First-principles data

Task: estimate the PET-OMat-S (machine-learned potential) result for ordered Mg$_{0.75}$Zn$_{0.25}$Se [P-43m, #215].
Answer: Voigt–Reuss–Hill shear modulus 18.56 GPa, modulus of elasticity (Hill average) 49.21 GPa, elastic modulus C$_{11}$ 62.60 GPa, elastic modulus C$_{12}$ 39.35 GPa, elastic modulus C$_{44}$ 25.39 GPa and Poisson's ratio from the Hill-averaged bulk and shear moduli 0.326

Q: What does rev-vdW-DF2 give for Ge$_2$Al$_2$Te$_5$ [P-3m1, #164]?
A: The ΔH$_f$ is -0.25 eV atom⁻¹.

Task: estimate the BLYP result for Ti$_3$Fe$_5$ [Im-3m, #229] (-3% equibiaxial strain in (001)).
Answer: mean density of states in a window of roughly ±0.2 eV centred on E$_F$ 0.667 states/eV per atom, spin polarization ratio near the Fermi energy 40.15 % and maximum spin magnetic moment on a single atom 2.295 μB

Task: estimate the r2SCAN meta-GGA result for ordered CuIn$_{0.75}$Al$_{0.25}$O$_2$ [P2/m, #10] (pressurized to 2 GPa).
Answer: lattice parameter a 5.529 Å, cell length b 3.162 Å, lattice parameter c 11.65 Å, volumetric mass density 6.214 g/cm³, nearest-neighbor distance averaged over all atoms 1.900 Å and minimum distance from O to its nearest neighbors 1.833 Å

Q: What does DFT (PBE) give for CoNiSi$_2$Sb$_2$ [R3m, #160] (same cell size and shape as CoNiSi$_2$As$_2$)?
A: The nearest-neighbor distance averaged over all atoms is 2.359 Å and the Sb-site bond length averaged over the 10 nearest neighbours is 2.669 Å.

Task: estimate the PET-OMat-S (machine-learned potential) result for YbMg$_2$Sb$_2$ [P-3m1, #164] (-1.5% equibiaxial strain in (0001)) (remark: doubtful: it relaxed to a cell whose proportions differ from the given one's by over 8%; without LO-TO splitting).
Answer: highest Γ-point phonon frequency 232 cm-1

Q: What does PBE0@PBE give for SrAl2ZrO6 [Imm2] (at 1.5 GPa)?
A: The calculated min. direct gap is 6.189 eV.

Q: What does DFT (PBEsol) give for ordered Co$_2$Hf$_{0.5}$Zr$_{0.5}$Si$_2$ [C2/m, #12] (-2.4% equibiaxial strain in (001))?
A: The mean density of states in a window of roughly ±0.2 eV centred on E$_F$ is 0.528 states/eV per atom, the E$_{strain}$ is 19.18 meV per atom and the mean biaxial stress (tension positive) is -9.799 GPa.

Q: What does r2SCAN meta-GGA give for V$_2$Ni$_2$AgO$_8$ [P2$_1$/c, #14]?
A: The maximum spin magnetic moment on a single atom is 1.680 μB.

Task: estimate the PBE+D3(BJ) result for ordered W$_{0.5}$Mo$_{0.5}$S$_{1.75}$Se$_{0.25}$ [P3m1, #156] (-2% equibiaxial strain in (0001)).
Answer: lattice strain perpendicular to the (0001) planes 0.700 %

Q: What does DFT (PBEsol) give for In$_4$ScAlN$_6$ [P3m1, #156] (pressurized to 15 GPa)?
A: The calculated min. direct gap is 0.908 eV.

In experiments on C (Fd-3m), the Knoop hardness is 68.65 GPa (diamond, natural), the longitudinal speed of sound is 18 km/s (diamond, 293 K), the transverse speed of sound is 12.304 km/s (cubic, 0 K) and the Debye temperature is 2230 K (compiled low-temperature limit).
Task: estimate the PET-MAD-S 1.6 (machine-learned potential) result for C [Fd-3m].
Answer: hardness (Vickers, empirical estimate) 73.64 GPa, speed of sound (longitudinal, polycrystalline) 17.31 km s⁻¹, isotropic aggregate V$_S$ 11.72 km s⁻¹ and Debye temperature from elastic constants 2142 K